SrBeSbH [P3m1], ε_[0001] = -1.5%, uniaxial by PET-MAD-S 1.6 (machine-learned potential) => wavenumber of the lowest-lying optical phonon at the Brillouin zone centre (negative if imaginary) 124.5 1/cm
Co₂AlGe₂ [P3̄m1] by PBEsol => N(E) within ~0.2 eV of E_F 0.369 states/eV per atom, VRH shear modulus G 73.89 GPa, Hill Young's modulus E_H 191.6 GPa, stiffness matrix element C11 241.1 GPa, stiffness matrix element C12 92.65 GPa, stiffness matrix element C13 102.0 GPa
FeIr₇ [Fm3̄m] by mBEEF (remark: not the ground state) => computed electronic band gap 0.00 eV
Ti₃Nb₃C₄N₂ [P4mm] by PET-OMAD-S (machine-learned potential) => wavenumber of the lowest-lying optical phonon at the Brillouin zone centre (negative if imaginary) 102.8 1/cm
CaLaSi₂ [Amm2] by PBEsol => ν_H 0.234, polycrystalline longitudinal sound velocity 5.477 km s⁻¹, transverse acoustic velocity v_T in polycrystalline form 3.227 km s⁻¹, Debye temperature from elastic constants 369.9 K
FrAgCu₂Se₂ [C2/m], +2% (010) biaxial strain, out-of-plane dimension fixed by PBEsol => wavenumber of the lowest-lying optical phonon at the Brillouin zone centre (negative if imaginary) 36.29 1/cm, relative permittivity ε_r (electronic contribution, averaged over directions) 5.266, directionally averaged long-wavelength refractive index 2.295
indium nitride [F4̄3m], ε_[111] = -1.2%, uniaxial by LDA => cell volume per atom 15.0 A^3/atom; vs experiment: unstrained InN (P63mc): volume = 15.39 Å³/atom (diffraction)
MgZn₆Se₆Te [R3m] by PBEsol => VRH shear modulus G 24.31 GPa, Hill Young's modulus E_H 64.10 GPa, stiffness matrix element C11 97.85 GPa, stiffness matrix element C12 40.89 GPa, stiffness matrix element C13 35.50 GPa